| Crystal | Symmetry | System | Functional | Remark | Result | measured |
|---|---|---|---|---|---|---|
| trigonal HfLi2F6 | P-31m | - | GW (G0W0@HSE06) | - | theoretical bandgap 12.5 eV | - |
| tetragonal HfSrO3 | - | -0.75% uniaxial strain parallel to [110] | SCAN+rVV10 | - | theoretical direct gap Eg,dir 4.663 eV | HfSrO3 (Pnma): band gap 6.1 eV (film, spectroscopic ellipsometry) |
| Rb2CaBr2I2 | I4/mmm | - | PBEsol | - | lowest zone-center optical phonon frequency (negative if imaginary) 29.75 1/cm | - |
| ScBN2 | C2/m | - | r2SCAN+rVV10 | - | density 3.777 g/cm^3; average nearest-neighbor distance 1.646 angstrom; unit-cell parameter a 11.15 angstrom; b-axis lattice constant 2.699 angstrom; unit-cell parameter c 5.442 angstrom; interaxial angle β in the conventional cell 115.9 ° | - |
| SnSe | I4/m | at 2 GPa | r2SCAN | - | theoretical direct gap Eg,dir 1.266 eV | SnSe (orthorhombic, Pnma) at ambient pressure: smallest direct gap 1.2 eV (300 K) |
| rhombohedral CuV3Ti2 | R-3m | - | RPA@r2SCAN | - | formation energy from the elements 0.0 eV atom⁻¹ | - |
| Ca4PSe2Cl | I4/mmm | - | HSE06 | - | K0 46 GPa | - |
| rutile GeO2 | - | uniaxially strained by +1% along [100], zero transverse strain | PBEsol | - | average nearest-neighbor distance 1.888 angstrom; minimum first-shell coordination distance d_min of O 1.888 angstrom; largest O–ligand distance in the first coordination shell 1.929 angstrom | - |
| trigonal MoNb2O6 | P-31m | P-31m-type order, 67% pairs of dissimilar atoms | r2SCAN-L | - | density of states within about 0.4 eV of the Fermi energy 0.725 states/eV per atom | - |
| monoclinic Ga2In2GeO8 | C2/m | -3% biaxial strain parallel to (001), zero out-of-plane strain | PBEsol+D3 | doubtful | directionally averaged hole effective mass (harmonic mean) 5.091 m₀ | - |
| trigonal Ga2Pt2ScSr | P-3m1 | - | HSEsol | without LO-TO splitting | highest Γ-point phonon frequency 246 1/cm | - |
| trigonal CoCuK2H6 | P-3m1 | - | r2SCAN+rVV10 | doubtful | directionally averaged hole effective mass (harmonic mean) 1.835 m₀ | - |
| LaAlGe | P-6m2 | - | r2SCAN | - | density of states within about 0.2 eV of the Fermi energy 0.208 states/eV per atom; average electron speed at the Fermi level 3.952 10⁵ m/s | - |
| Sc2SnN | P63/mmc | - | PBEsol | - | lowest zone-center optical phonon frequency (negative if imaginary) 64.18 1/cm | - |
| hexagonal SrCsCO3F | P-6m2 | -3% equibiaxial strain in (11-20) | HSE06 | - | volume per atom 17 Å³ per atom | - |
| Mn4NiAl5 | P4/mmm | - | PBEsol | - | volume per atom 13 Å³ per atom | - |